First-principles data

r²SCAN+D4 predicts that skutterudite CoSb3 has a longitudinal speed of sound of 4.91 km/s, a transverse speed of sound of 2.96 km/s and a Debye temperature of 342 K. In experiments on it, the longitudinal speed of sound is 4.59 km/s (skutterudite, 298 K, 99.5% dense), the transverse speed of sound is 2.643 km/s and the Debye temperature is 307 K (from the speed of sound).

r²SCAN gives CdSb-type ZnSb a longitudinal speed of sound of 4.01 km/s, a transverse speed of sound of 2.35 km/s and a Debye temperature of 266 K. When ZnSb (Pbca) is measured, the longitudinal speed of sound is 3.91 km/s (at room temperature, from ultrasonic elastic constants), the transverse speed of sound is 2.25 km/s (at room temperature, from ultrasonic elastic constants) and the Debye temperature is 248 K (orthorhombic ZnSb, single crystal, calorimetric, heat capacity).

LAK gives GdRh (Pm-3m) a longitudinal speed of sound of 3.86 km/s, a transverse speed of sound of 2.12 km/s and a Debye temperature of 250 K. As measured, it has a Debye temperature of 198 K (CsCl type, polycrystal, calorimetric, heat pulse calorimetry).

SCAN gives rocksalt MgO a longitudinal speed of sound of 9.94 km/s, a transverse speed of sound of 6.18 km/s and a Debye temperature of 967 K. In experiments on it, the longitudinal speed of sound is 9.692 km/s (periclase, 298 K, isotropic average from single crystal, ultrasonic interferometry), the transverse speed of sound is 6.041 km/s (periclase, single crystal, 298 K, isotropic average from single-crystal data) and the Debye temperature is 936 K (298 K, from elastic constants).

LAK predicts that RuIn3 (P42/mnm) has a longitudinal speed of sound of 4.32 km/s, a transverse speed of sound of 2.51 km/s and a Debye temperature of 287 K. When RuIn3 (P42/mnm) is measured, the Debye temperature is 258 K (single crystal, calorimetric, specific heat).

vdW-DF2 gives cubic PbF2 a longitudinal speed of sound of 3.60 km/s, a transverse speed of sound of 1.74 km/s and a Debye temperature of 219 K. Measurements on it find a longitudinal speed of sound of 3.431 km/s (fluorite, single crystal, 300 K, Hill average of single-crystal constants, ultrasonic pulse), a transverse speed of sound of 1.717 km/s (fluorite, single crystal, 300 K, Hill average of single-crystal constants, ultrasonic pulse) and a Debye temperature of 218.8 K (fluorite, 298 K, from elastic constants, from room-temperature elastic constants, Hill average, resonance).

revPBE+D3 gives Ni3S2 (R32) (remark: D3 may have made this false) a longitudinal speed of sound of 5.90 km/s, a transverse speed of sound of 3.08 km/s and a Debye temperature of 436 K.

BLYP gives TiRh3 (Pm-3m) a longitudinal speed of sound of 5.92 km/s, a transverse speed of sound of 3.32 km/s and a Debye temperature of 444 K. Measurements on it find a Debye temperature of 526 K (calorimetric).

r²SCAN+rVV10 gives rock-salt SmS (Fm-3m) (4f electrons in the valence) a longitudinal speed of sound of 4.37 km/s, a transverse speed of sound of 2.65 km/s and a Debye temperature of 293 K. In the lab, SmS (Fm-3m) shows a longitudinal speed of sound of 4171 m/s (NaCl type, polycrystal), a transverse speed of sound of 2533 m/s (NaCl type, polycrystal) and a Debye temperature of 155 K (NaCl type, 298 K, diffraction, X-ray Debye-Waller factors).

vdW-DF3-opt2 predicts that orthorhombic CuTe has a longitudinal speed of sound of 2.81 km/s, a transverse speed of sound of 1.59 km/s and a Debye temperature of 183 K.

r²SCAN+D4 gives PdIn (Pm-3m) a longitudinal speed of sound of 4.20 km/s, a transverse speed of sound of 1.86 km/s and a Debye temperature of 237 K.

BLYP gives chalcopyrite CdSnP2 (I-42d) a longitudinal speed of sound of 4.37 km/s, a transverse speed of sound of 2.51 km/s and a Debye temperature of 271 K. When it is measured, the Debye temperature is 264 K (chalcopyrite).